First-principles data

| formula | space group | system | theory | remark | net magnetization [μB per atom] | experimental value |
|---|---|---|---|---|---|---|
| I1 Mn1 O4 | #62 | - | DFT (r2SCAN) | - | 0.7 | - |
| Ge1 O4 V1 | #65 | - | DFT (PBE) | - | 0.2 | - |
| β-manganese dioxide | #136 | - | PW91 | not the ground state | 1.0 | - |
| Co1 Fe1 Mn1 Pd1 | #99 | - | WC | - | 1.7 | - |
| Cu6 O8 Tl1 V1 | #44 | - | PBE+U | - | 0.2 | - |
| Hf2 N3 V1 | #11 | spins alternating (010) planes | DFT (PBEsol) | - | 0.0 | - |
| Al1 Tb3 | #221 | +1% uniaxial strain along [111] | rSCAN | - | 4.9 | - |
| Fe4Sn2O9F2 | C2/m | - | PBE+U | - | 0.0 | - |
| MnFeTe2 | P-3m1 | - | DFT (PBE) | - | 1.2 | - |
| Br6 Cu2 Mn1 | - | freestanding sheet, +0.75% biaxial strain in its plane | DFT (LDA) | - | 0.3 | - |
| O4 Ti1 V1 | #44 | - | hybrid DFT (HSE06) | - | 0.2 | - |
| Mn3FeNi12 | P4/mmm | - | DFT (PBEsol) | - | 1.1 | - |
| O5 Se1 V1 | #62 | - | WC | - | 0.1 | - |
| Co2 Cu2 Ru1 | #139 | - | r2SCAN+rVV10 | - | 0.7 | - |
| Ba2 Cr1 O9 V2 | #4 | - | DFT (r2SCAN) | - | 0.1 | - |
| La2 Mn3 Si2 | #14 | - | DFT (PBE) | - | 0.4 | - |
| γ′-Fe$_3$NiN | - | - | DFT (r2SCAN) | - | 1.8 | saturation moment per atom = 1.43 μB (powder) |
| Mn3 Pt1 | #221 | on the lattice of PtNi3 | LAK | - | 2.8 | - |
| Fe7 Ge6 Hf4 | #229 | - | DFT (PBE) | - | 0.3 | - |
| Al2 Ga1 Ge1 Mn2 | #99 | - | r2SCAN+rVV10 | - | 0.7 | - |
| Cr2 Li3 Zn3 | #99 | +1.5% biaxial strain in the (001) plane, other dimensions held | DFT (PBE) | - | 1.0 | - |
| Hf1 O8 V1 W2 | #115 | on the lattice of HfTi2VO8 | optB88-vdW | - | 0.1 | - |
| Fe1 La2 Mn1 O6 | #225 | - | hybrid DFT (HSE06) | - | 0.7 | - |
| Mn3 N1 Zn1 | #221 | -3% biaxial strain in the (001) plane, other dimensions held | DFT (PBE) | - | 0.7 | - |
| nickel | - | spins alternating (001) planes | PW91 | - | 0.0 | Ni (Fm-3m): saturation moment per atom = 0.6 μB (bulk value) |
| Cr1 Ge1 Te3 | #148 | -1% biaxial strain in the (0001) plane | PBE+D3(BJ) | - | 0.6 | unstrained Cr1 Ge1 Te3 (layered van der Waals honeycomb, R-3): saturation moment per atom = 0.6 μB (single crystal, 2 K, isothermal magnetization) |
| C15 ZrFe$_2$ | - | - | DFT (r2SCAN) | - | 1.2 | net moment = 1.15 μB/atom (at 4.2 K, from the saturation magnetisation, on a single crystal) |
| S4 V1 Zr1 | #164 | on the lattice of HfZrS4 | PBE+D3(BJ) | - | 0.2 | - |
| Cr1 O3 Ti1 | #148 | - | DFT (PBEsol) | - | 0.4 | - |
| Co2PdPtCu4 | P4mm | +1.5% biaxial strain in the (001) plane | DFT (PBE) | - | 0.5 | - |
| KCr2Ir2O8 | C2/m | - | PBE+U | - | 0.4 | - |
| As2 Ca1 Co1 Ni1 | #119 | +2% biaxial strain in the (110) plane | DFT (PBEsol) | - | 0.2 | - |